DFT results

* cubic Cl6GaK3 [Fm-3m]: PET-OMat-S (machine-learned potential) volume 30.6 Å³/atom
* Sb2Se3 [Pnma], sheet, 2 layers: PBE+D3 ionization potential 5.18 eV [experimental value: Sb2Se3 (orthorhombic, Pbnm setting, Pnma): ionisation energy 5.13 eV ((100) face, XPS valence band edge and secondary electron cut-off)]
* tetragonal ordered In0.5Al0.5N(110) slab [I-42d], film thickness 8.3 Å: DFT (PBEsol) mean distance to the closest neighbouring atom 1.915 angstrom, distance between the top and bottom atomic planes of the slab 6.991 angstrom, shortest interatomic contact 1.798 angstrom
* nevskite (bismuth monoselenide), N-on-Se substitution (site 1 of 3), on 1 of 18 sublattice sites: PBE+D3(BJ) lattice parameter a 4.150 angstrom, lattice constant c 22.86 angstrom, ⟨dNN⟩ (dopant site, 3-fold coordination) 2.284 angstrom, change in average atomic volume -2.136 %
* rhombohedral Co3IrSi4 [R3], Pt-on-Ir substitution, on 1 of 4 sublattice sites: DFT (PBEsol) energy of substitution 0.45 eV
* trigonal AlCu2InO4 [P-3m1]: DFT (PBEsol) (remark: doubtful) ε(0) 9.6
* 1T-LiTiS2 [P-3m1], (10-10) surface, 8.8 Å film: DFT (PBE) vacuum work function 4.72 eV
* InGaZnO4 [R3m], (11-20) surface, 8.3 Å film: MACE-MPA-0 (machine-learned potential) surface energy per unit area 1.01 J/m^2
* trigonal CdHgS4Zn2 [P3m1], neutral Hg monovacancy, supercell size: 32 atoms, reference: pure elements: DFT (PBEsol) (remark: doubtful) formation energy E_f 2.26 eV
* rutile SnO2 [P42/mnm]: HSE06@PBE calculated smallest direct gap 2.724 eV [experimental value: band gap 3.8 eV (rutile, powder, UV-vis-NIR diffuse reflectance)]
* K [Fm-3m], neutral K vacancy, 27-atom cell: DFT (PBEsol) near-Fermi-level density of states (DOS, window half-width ≈ 0.4 eV) 0.758 states/eV per atom
* trigonal ordered Sn0.0625Ge0.8125Si0.125 [P3m1], Bi-on-Ge substitution (site 8 of 13), on 1 of 39 sublattice sites: r2SCAN meta-GGA (remark: doubtful: it includes the strain energy of another functional's geometry) energy of substitution 1.51 eV
* cubic AgCdLi2(110) slab [F-43m], film thickness 6.9 Å: DFT (PBEsol) (remark: doubtful) near-Fermi-level density of states (DOS, window half-width ≈ 0.2 eV) 0.461 states/eV per atom
* HfSn2S4Se2 [Cm]: r²SCAN+D3(BJ) calculated band gap 0.97 eV
* monoclinic In4SSe2Te [Cm], sheet, number of layers: 2: rVV10 (remark: doubtful) ionization potential 5.41 eV
* beta-Si3N4 [P63/m], Ge substituting for N (site 1 of 2), 1 in 16: vdW-DF-cx (remark: doubtful) calculated largest energy gap near the Fermi level 1.240 eV [experimental value: undoped Si3N4 (amorphous): band gap 5.0 eV (298 K)]
* trigonal ordered HgSe0.5Te0.5(11-20) slab [P3m1], film thickness 4.4 Å: DFT (PBEsol) calculated band gap 1.54 eV
* MgZnO2 [P3m1], (11-20) surface, 9.8 Å film: DFT (PBEsol) ionization potential 5.76 eV
* monoclinic Ag2CoCu(010) slab [C2/m], film thickness 4.0 Å: PW91 vacuum work function 4.16 eV
* rhombohedral ordered MgS0.8Se0.2(11-20) slab [R3m], film thickness 6.0 Å: HSE06 hybrid DFT electron affinity 2.77 eV
* Janus SnSSe [P3m1], sheet, 1 layer: DFT (PBE) calculated band gap 0.93 eV [experimental value: SnSSe (alloy, P-3m1): band gap 1.59 eV (nanostructure, diffuse reflectance)]
* fluorite CdF2 [Fm-3m], (110) surface, 9.4 Å film: DFT (PBE) ionization potential 7.01 eV [experimental value: CdF2 (Fm-3m): ionisation energy 11.7 eV (photoemission threshold, UPS)]
* orthorhombic CoCuSi2(010) slab [Pmn2_1], film thickness 5.2 Å: DFT-LDA near-Fermi-level density of states (DOS, window half-width ≈ 0.2 eV) 0.742 states/eV per atom
* InGaS2 [P-3m1], sheet, 3 layers: PBE+D3 (remark: doubtful) ionization potential 6.12 eV